Computed values

Formula, Space group, Case, measured, Theory, Remark, Result
AlGa₂GdNi₄, R3̄m, -, -, HSE06, -, net moment 0.89 μB per atom
Cu₂NbO₆V, R3, -4.5% [0001] uniaxial strain, -, rev-vdW-DF2, doubtful, hole mass (harmonic mean over directions) 2.757 m_e
C₁₆H₁₁ITe, P1, -, -, r2SCAN+D4, -, mean electron mass 1.66 electron masses
AlGa₄NP₄, R3m, -, -, PBEsol, -, volume 18.1 Å³ per atom
CaO₈Ti₄Zn, Amm2, -, -, MACE-MPA-0 (machine-learned potential), -, energy of formation -2.81 eV per atom
CdCuGaHgSe₄, I4̄, -, -, PBEsol, -, energy of formation -0.40 eV per atom
PtS2F2, C2/m, at 4.5 GPa, -, r2SCAN+rVV10, -, change in volume -11.83 %
OP₃Zr₄, Cmmm, -, -, LAK, -, density of states within about 0.2 eV of the Fermi level 0.510 states/eV per atom
AuBa₂CoN, P4/mmm, biaxially strained by +1% in the (001) plane, -, r²SCAN, -, computed band gap 0.00 eV
Co₂IrPd₂, P4/n, -, -, PBEsol, -, volume 12.9 Å³ per atom
BaCaS₄Sr₂, Cmmm, biaxially strained by -1% in the (001) plane, -, PBEsol, doubtful, mean electron mass 0.41 electron masses
Ruddlesden-Popper Ba₂O₄Sn, I4/mmm, at a pressure of 3 GPa, -, r²SCAN, -, mean electron mass 0.40 electron masses
K₃MoO₄, I4̄3m, -, -, r²SCAN, -, energy of formation -1.94 eV per atom
AuCu, Pm3̄m, -, AuCu (P4/mmm): volume = 14.39 Å³/atom (diffraction), CHGNet 0.3.0 (machine-learned potential), -, volume 14.9 Å³ per atom
In₄P₄SeZn, R3m, biaxially strained by +2.4% in the (0001) plane, -, r²SCAN, -, "hole mass (harmonic mean over directions) 0.216 m_e; energy relative to the unstrained cell 12.20 meV/atom; mean in-plane stress, positive in tension 3.154 GPa"
Rh₄S₃Sb₄Se, R3, biaxially strained by -1.5% in the (0001) plane, -, r²SCAN, -, mean electron mass 2.57 electron masses